V2MoPd (P4/nmm)
functional: hybrid DFT (HSE06)
calculated VBM–CBM gap: 0.0 eV

perovskite O$_3$VY (001) surface (Pnma), 10.4 Å film
functional: hybrid DFT (HSE06)
remark: doubtful
calculated VBM–CBM gap: 2.0 eV
expt.: bulk O3VY (orthorhombic perovskite, G-type spin and C-type orbital order, Pnma): band gap = 1.5 eV (single crystal, 10 K, reflectivity with Kramers-Kronig analysis)

CaAgZnSi2 (I-4m2), Mg substituting for Ag, 1 in 5
functional: DFT (r2SCAN)
lattice constant a: 4.198 Å
unit-cell parameter c: 10.55 Å
average distance from the dopant site to its 4 nearest neighbors: 2.594 Å
ΔV$_{atom}$/V$_{atom}$: 1.028 %

Magnéli phase O$_{11}$Ti$_6$
functional: hybrid DFT (HSE06)
density of states within about 0.4 eV of the Fermi energy: 0.101 states/eV per atom
degree of spin polarisation around E$_F$: 73.42 %
largest local magnetic moment (spin contribution): 0.473 μB

FInO$_3$Se (001) surface (P$\bar{1}$), 6.5 Å film
functional: WC
calculated VBM–CBM gap: 3.2 eV

HfTi3Sn2 (Amm2)
functional: DFT (PBEsol)
density of states within about 0.4 eV of the Fermi energy: 0.894 states/eV per atom
E$_{mix}$ (ref. Ti$_2$Sn and Hf$_2$Sn, both P63/mmc): 60.91 meV atom⁻¹

AgInOS (P2/m)
functional: GAM
remark: doubtful: the cell's symmetry or starting geometry may have kept it from a lower structure
formation energy from the elements: -0.5 eV atom⁻¹

Cu$_4$RbSe$_3$ (P4/mmm), Zn atom occupying a Cu lattice site, 1 in 16
functional: r2SCAN+SOC
remark: doubtful: it includes the strain energy of another functional's geometry
substitutional energy: -0.7 eV

O$_4$VY (I4$_1$/amd), Ir atom occupying a vanadium lattice site, 25% Ir
functional: DD-PBE0
calculated largest energy gap near the Fermi level: 2.756 eV
calculated occupied-unoccupied gap: 2.756 eV
expt.: undoped O4VY (I41/amd): band gap = 3.7 eV (phosphor host, Eu activated)

KLi$_2$NiO$_2$ (I4/mmm)
functional: DFT (PBEsol)
calculated VBM–CBM gap: 0.0 eV

GeN$_3$YZn (Cc)
functional: r2SCAN+D3(BJ)-ATM
calculated largest energy gap near the Fermi level: 2.774 eV
calculated occupied-unoccupied gap: 2.774 eV

S$_3$Sc$_8$Se$_6$Te$_3$ (P2/m)
functional: HSE03
calculated VBM–CBM gap: 1.1 eV